Calculations on Os7Ru2As6 (R3) with SevenNet-0 (machine-learned potential) yield a formation energy of 0.2 eV atom⁻¹.
With MACE-MPA-0+D3(BJ) (machine-learned potential), we obtain for InGaAl2O6 (No. 15) a formation energy of -2.5 eV atom⁻¹.
Calculations on Al5As2Sb3 (No. 8) with DFT-r2SCAN yield a formation energy of -0.4 eV atom⁻¹.
With DFT-r2SCAN, we obtain for Au2AgZn4 (No. 166) a formation energy of -0.2 eV atom⁻¹.
Calculations on Y3Sc3P2As3Sb (No. 8) with r2SCAN-L (remark: doubtful: it includes the strain energy of another functional's geometry) yield a formation energy of -1.5 eV atom⁻¹.
Calculations on Y4NbN5 (No. 79) with r2SCAN+SOC (remark: doubtful: it includes the strain energy of another functional's geometry) yield a formation energy of -1.8 eV atom⁻¹.
With PET-OMAD-S+D3(BJ) (machine-learned potential), we obtain for Ga5PAs3Sb (No. 8) a formation energy of -0.2 eV atom⁻¹.
With DFT-r2SCAN, we obtain for HfTiV2Se8 (No. 12) (remark: doubtful: it includes the strain energy of another functional's geometry) a formation energy of -1.1 eV atom⁻¹.
With DFT (LDA), we obtain for Pd3NiS8 (No. 166) (remark: doubtful: it includes the strain energy of another functional's geometry) a formation energy of -0.4 eV atom⁻¹.
With DFT-r2SCAN, we obtain for Hf3Si2 (P4/mbm) a formation energy of -0.8 eV atom⁻¹.
With DFT-HSE06, we obtain for ScCoBN (No. 129) (remark: doubtful: it includes the strain energy of another functional's geometry) a formation energy of -1.0 eV atom⁻¹.
Calculations on CeO (Fm-3m) with DFT-PBEsol yield a formation energy of -2.9 eV atom⁻¹.
With SevenNet-l3i5 (machine-learned potential), we obtain for Cs2ZnCl2F3 (No. 65) a formation energy of -2.0 eV atom⁻¹.
With DFT-r2SCAN, we obtain for chalcopyrite CuInS2 (No. 122) a formation energy of -0.7 eV atom⁻¹. When CuInS2 (I-42d) is measured, the formation enthalpy is -222 kJ/mol (give or take 0.034, from 902 to 1,110 K, by Knudsen-cell mass spectrometry).
Calculations on SnHgS2 (P-1) with r2SCAN-L (remark: doubtful: it includes the strain energy of another functional's geometry) yield a formation energy of -0.3 eV atom⁻¹.
With vdW-DF3-opt2, we obtain for Hf2Zr3NbN6 (No. 99) (remark: doubtful: it includes the strain energy of another functional's geometry) a formation energy of -1.9 eV atom⁻¹.